When trigonal ordered In₀.₇₅Ga₀.₂₅Se₀.₇₅S₀.₂₅ (space group P3m1, trigonal) (under an applied pressure of 2 GPa) is calculated with PBEsol+D3, the volume is 25 Å³/atom.

When Pt3PdGe2Si2 (space group Pm) (at 4 GPa) is calculated with PET-OMat-S (machine-learned potential), the volume is 16 Å³/atom.

When rhombohedral AuInNI (space group R3m, rhombohedral) is calculated with r2SCAN+D3(BJ), the volume is 21 Å³/atom.

When monoclinic ordered CdSe₀.₇₅Te₀.₂₅ (space group Cm, monoclinic) is calculated with PBEsol, the volume is 29 Å³/atom.

When HfSnSe4 (space group Cmmm) is calculated with PBEsol, the volume is 26 Å³/atom.

We ran MACE-MPA-0 (machine-learned potential) on tetragonal ordered Mg₀.₂₅Cd₀.₂₅Zn₀.₅Te (space group P4̄m2, tetragonal) and found that its volume is 33 Å³/atom.

When rhombohedral WTi₂V₂C₅ (space group R3m, rhombohedral) (+1.6% isotropic strain within the (0001) plane) is calculated with PBE, the volume is 10 Å³/atom.

When monoclinic ordered HfSe₁.₇₅Te₀.₂₅ (space group Pm, monoclinic) (+3% isotropic strain within the (001) plane) is calculated with PBE+D3(BJ), the volume is 26 Å³/atom.

We ran GFN1-xTB (tight binding) on tetragonal Ga₂AlPAs₂ (space group I4̄m2, tetragonal) (uniaxial [100] strain of +1.5%) and found that its volume is 23 Å³/atom.

We ran PET-OMat-S (machine-learned potential) on alpha-Si3N4 (space group P31c) and found that its volume is 11 Å³/atom. Experimentally, it has a volume of 10.49 Å³/atom (diffraction).

We ran AM05 on SrNi2Ge2 (space group I4/mmm) (at 9 GPa) and found that its volume is 16 Å³/atom.

We ran PET-OMAD-S (machine-learned potential) on B2 MgAg (space group Pm-3m) (at 6 GPa) and found that its volume is 16 Å³/atom. In experiments on MgAg (Pm-3m) at ambient pressure, the volume is 18.16 Å³/atom (diffraction).

When BeY3PS4 (space group P-43m) is calculated with LDA, the volume is 21 Å³/atom.

When monoclinic MnFeP₈ (space group Cc, monoclinic) is calculated with PBE, the volume is 15 Å³/atom.

When B2 HfRu is calculated with PBE (remark: doubtful), the volume is 17 Å³/atom. In experiments on HfRu (Pm-3m), the volume is 16.77 Å³/atom (diffraction).

We ran SevenNet-l3i5 (machine-learned potential) on RbNi4In6 (space group P-6m2) and found that its volume is 20 Å³/atom.

When PbSi4C5 (space group R3m) (-1.2% biaxial strain in the (0001) plane) is calculated with PBE+D3, the volume is 12 Å³/atom.

When tetragonal Sr₂HfSnO₆ (space group I4/m, tetragonal) is calculated with PBE+U, the volume is 14 Å³/atom.

We ran LDA on Ag2CoBi (space group Fm-3m) and found that its volume is 17 Å³/atom.

We ran EAM (force field) on tetragonal FeCo₂ (space group I4/mmm, tetragonal) and found that its volume is 11 Å³/atom.

When trigonal ordered ZnSe₀.₅Te₀.₅ (space group P3m1, trigonal) is calculated with PBE, the volume is 26 Å³/atom.

We ran PET-OMat-S (machine-learned potential) on orthorhombic IrMoO₅ (space group Amm2, orthorhombic) (-1.6% isotropic strain within the (001) plane) and found that its volume is 13 Å³/atom.

When monoclinic Ni₄PtGe₃ (space group Pm, monoclinic) is calculated with LDA, the volume is 12 Å³/atom.

We ran PBEsol on half-Heusler MgNiBi (under an applied pressure of 2 GPa) and found that its volume is 19 Å³/atom.

We ran PBEsol on CoPt2NiSi4 (space group Pm) (-1% biaxial strain in the (010) plane) and found that its volume is 13 Å³/atom.

When tetragonal ordered In₀.₈Ga₀.₂Sb₀.₂As₀.₈ (space group I4̄m2, tetragonal) is calculated with PET-OMAD-S (machine-learned potential), the volume is 28 Å³/atom.

When tetragonal calcium titanate perovskite (+1.2% isotropic strain within the (001) plane) is calculated with PBEsol, the volume is 11 Å³/atom. When unstrained CaTiO3 (I4/mcm) is measured, the volume is 11.76 Å³/atom (298 K, diffraction).

We ran LDA on Hf3GeO8 (space group P-4m2) and found that its volume is 10 Å³/atom.

We ran PET-OMat-S (machine-learned potential) on Ga2AlP3 (space group Cmc21) and found that its volume is 21 Å³/atom.

When trigonal Pb₃Si₃C₄Ge₂ (space group P3m1, trigonal) (under an applied pressure of 20 GPa) is calculated with PBE, the volume is 15 Å³/atom.

We ran CHGNet 0.3.0 (machine-learned potential) on rhombohedral CeB₃C₃ (space group R3m, rhombohedral) (remark: doubtful: it relaxed to a cell whose proportions differ from the given one's by over 8%) and found that its volume is 9 Å³/atom.

We ran PBEsol on tetragonal HfSnGe₂O₈ (space group I4̄, tetragonal) (uniaxial [001] strain of +1.6%) and found that its volume is 10 Å³/atom.